Computed values

compound	space group	system	functional	remark	result	expt.
α-Sr	-	-	r2SCAN	doubtful	Poisson's ratio (Voigt–Reuss–Hill average) 0.290	Poisson's ratio 0.28 (fcc, polycrystal, derived from measured elastic moduli)
ordered Zr0.25Hf0.75N	Pm-3m, No. 221	-	r2SCAN	-	Poisson's ratio (Voigt–Reuss–Hill average) 0.253; longitudinal acoustic velocity (polycrystalline average) 6.410 km s⁻¹; transverse wave speed c_T in a polycrystalline solid 3.684 km s⁻¹; elastic Debye temperature θ_D 536.6 K	-
diamond cubic Si	-	-	PBEsol	-	Poisson's ratio (Voigt–Reuss–Hill average) 0.231; empirical Vickers hardness estimate 9.301 GPa; longitudinal acoustic velocity (polycrystalline average) 8.700 km s⁻¹; transverse wave speed c_T in a polycrystalline solid 5.149 km s⁻¹; elastic Debye temperature θ_D 624.8 K	Poisson's ratio 0.22 (polycrystal, polysilicon), Knoop hardness 1150 kgf/mm² (diamond, 300 K), longitudinal speed of sound 8.4 km/s (298 K), transverse speed of sound 5.5 km/s, Debye temperature 649 K (0 K, from elastic constants)
B3 BeSe	-	-	LDA	-	Poisson's ratio (Voigt–Reuss–Hill average) 0.226; longitudinal acoustic velocity (polycrystalline average) 5.990 km s⁻¹; transverse wave speed c_T in a polycrystalline solid 3.564 km s⁻¹; elastic Debye temperature θ_D 461.3 K	-
rock-salt LiH	-	-	LDA	-	Poisson's ratio (Voigt–Reuss–Hill average) 0.070; longitudinal acoustic velocity (polycrystalline average) 10.96 km s⁻¹; transverse wave speed c_T in a polycrystalline solid 7.453 km s⁻¹; elastic Debye temperature θ_D 1237 K	Poisson's ratio 0.106 (isotropic average of measured elastic constants), longitudinal speed of sound 10.67 km/s (polycrystal, 298 K, 6Li isotope, ultrasound), transverse speed of sound 6.75 km/s (polycrystal, 298 K, 7Li isotope, ultrasound), Debye temperature 1083 K (300 K, from elastic constants, from ultrasonic elastic constants)
rock-salt SrTe	Fm-3m, No. 225	-	LDA	-	Poisson's ratio (Voigt–Reuss–Hill average) 0.249; longitudinal acoustic velocity (polycrystalline average) 3.718 km s⁻¹; transverse wave speed c_T in a polycrystalline solid 2.150 km s⁻¹; elastic Debye temperature θ_D 217.7 K	-
rock-salt BaS	-	at 6 GPa	PBEsol	-	Poisson's ratio (Voigt–Reuss–Hill average) 0.316; longitudinal acoustic velocity (polycrystalline average) 4.793 km s⁻¹; transverse wave speed c_T in a polycrystalline solid 2.484 km s⁻¹; elastic Debye temperature θ_D 270.2 K	-
HfPdPb	F-43m	-	PBEsol	-	Poisson's ratio (Voigt–Reuss–Hill average) 0.315; longitudinal acoustic velocity (polycrystalline average) 3.946 km s⁻¹; transverse wave speed c_T in a polycrystalline solid 2.052 km s⁻¹; elastic Debye temperature θ_D 246.0 K	-
vacancy-ordered double perovskite Cs2HfI6	-	-	r2SCAN	-	Poisson's ratio (Voigt–Reuss–Hill average) 0.264; longitudinal acoustic velocity (polycrystalline average) 1.907 km s⁻¹; transverse wave speed c_T in a polycrystalline solid 1.080 km s⁻¹; elastic Debye temperature θ_D 100.1 K	-
gamma-CuI	F-43m	-	PBEsol	-	Poisson's ratio (Voigt–Reuss–Hill average) 0.349; longitudinal acoustic velocity (polycrystalline average) 3.440 km s⁻¹; transverse wave speed c_T in a polycrystalline solid 1.658 km s⁻¹; elastic Debye temperature θ_D 186.8 K	longitudinal speed of sound 2.797 km/s (zincblende, single crystal, 300 K, Hill average of single-crystal constants, ultrasonic pulse), Debye temperature 165 K (from elastic constants, from the elastic constants measured by Hanson et al.)
sylvite (KCl)	-	-	PET-OMAD-S (machine-learned potential)	-	Poisson's ratio (Voigt–Reuss–Hill average) 0.268; longitudinal acoustic velocity (polycrystalline average) 3.900 km s⁻¹; transverse wave speed c_T in a polycrystalline solid 2.194 km s⁻¹; elastic Debye temperature θ_D 232.9 K	Poisson's ratio 0.29 (rocksalt), longitudinal speed of sound 3.88 km/s (sylvite), transverse speed of sound 2.19 km/s (300 K, isotropic average from single-crystal constants), Debye temperature 230 K (low-temperature value)
α-CsCl	Pm-3m	-	LDA	-	Poisson's ratio (Voigt–Reuss–Hill average) 0.260; longitudinal acoustic velocity (polycrystalline average) 3.133 km s⁻¹; transverse wave speed c_T in a polycrystalline solid 1.784 km s⁻¹; elastic Debye temperature θ_D 187.7 K	Poisson's ratio 0.27 (cubic, 293 K, polycrystal average from single-crystal data), longitudinal speed of sound 2.839 km/s (CsCl structure, polycrystal, derived from elastic constants and density, VRH average), transverse speed of sound 1.594 km/s (CsCl type, 286 K, Hill average from single-crystal constants, ultrasonic pulse), Debye temperature 168 K (CsCl structure, from elastic constants, near 0 K)